Simulation summary

Compound, Symmetry, Functional, Result, observed
TiMn2 Laves phase, -, PBEsol, net magnetic moment μ 0.0 μB/atom, -
PrNiGe, "P63/mmc, No. 194", PBE, density ρ 7.22 g/cm^3; E_compound − E_competing phases 21 meV per atom; DOS at EF 1.13 per eV per atom, -
Ti9Rh7, "Pm-3m, No. 221", PBE, volume 15 Å³/atom, -
BrF5, I4, diffusion Monte Carlo on cohesion (with LDA's fixed nodes), DMC cohesive energy 1.72 eV/atom, -
Lu2BiO2, "I4/mmm, No. 139", HSE06, heat of formation -2.7 eV/atom, -
Zr5Al3, "I4/mcm, No. 140", PBE, volume 21 Å³/atom, -
ordered CsSn0.5Ge0.5I3, "Fm-3m, No. 225", HSE06, calculated minimum direct energy gap 0.62 eV, "CsSn0.5Ge0.5I3 (alloy, R3m): band gap = 1.5 eV (film, optical absorption)"
Tl2HfF6, "C2/c, No. 15", r²SCAN, electronic dielectric permittivity εel (r2SCAN meta-GGA) 3.27, -
Ir2MnAl, Pm-3m, r²SCAN, heat of formation -0.7 eV/atom, -
LuHfIr, P4/nmm, PBE, density ρ 13.30 g/cm^3; cohesive energy 6.65 eV/atom; DOS at EF 1.14 per eV per atom, -
K2Cu2ZnO4, "I4/mmm, No. 139", r²SCAN, current spin polarization along the optimal direction 8 %; maximum altermagnetic spin splitting 0.45 eV; average AM spin splitting 0.124 eV; altermagnetic (AM) stabilisation energy ΔE = min(E_non-AM) − min(EAM) 0.2 meV per magnetic atom, -
MgRhGe, "P4/nmm, No. 129", PBEsol, heat of formation -0.6 eV/atom, -
BaYCuTe3, "Cmcm, No. 63", r²SCAN, calculated E_gap 0.8 eV, -
La2Se3, "Pnma, No. 62", HSE06, calculated E_gap 1.1 eV, La2Se3 (I-43d): band gap = 2.3 eV
MnIr3, "Pm-3m, No. 221", r²SCAN, bulk elastic modulus 287 GPa, -
LaSb2, "P4/nmm, No. 129", r²SCAN, heat of formation -0.9 eV/atom, "LaSb2 (Cmce): formation enthalpy = -276 kJ/mol (300 K, direct-reaction isoperibol calorimetry)"